{"formula": "MgBeHfO4", "sg": "Pnma", "xc": "r2SCAN", "formation enthalpy [eV/atom]": -3.24}
{"formula": "cobalt ruthenium aluminum silicide (CoRuAlSi)", "sg": "Pmmm", "xc": "r2SCAN", "ρ_calc [g/cm3]": 7.51, "energy relative to competing phases [meV/atom]": 29, "E_coh [eV/atom]": 5.43, "DOS(EF) [per eV per atom]": 0.20}
{"formula": "GaTi14Sn4RuO40", "sg": "P-1", "xc": "r2SCAN", "ρ_calc [g/cm3]": 5.02, "energy relative to competing phases [meV/atom]": 33, "E_coh [eV/atom]": 6.17}
{"formula": "magnesium silicon arsenide (MgSiAs2)", "sg": "Pna21", "xc": "r2SCANh", "calculated VBM–CBM gap [eV]": 2.23, "experiment": "MgSiAs2 (I-42d): band gap = 1.83 eV"}
{"formula": "gallium zirconium oxide (Ga31ZrO48)", "sg": "Cm", "xc": "r2SCAN", "bulk modulus B [GPa]": 178}
{"formula": "NaPt8", "sg": "P-3m1", "case": "(0001) surface", "xc": "r2SCAN", "E_vac − EF [eV]": 3.87}
{"formula": "AgF2", "sg": "I4/mcm", "xc": "HSE06", "calculated minimum direct energy gap [eV]": 1.08, "calculated E_gap with SO coupling [eV]": 0.93, "experiment": "AgF2 (alpha-AgF2, Pbca): band gap = 2.2 eV (ceramic, spectroscopic ellipsometry)"}
{"formula": "La-Cu-Al compound LaCuAl3", "sg": "C2/m", "xc": "r2SCAN", "magnetization M [Bohr magnetons per atom]": 0.00}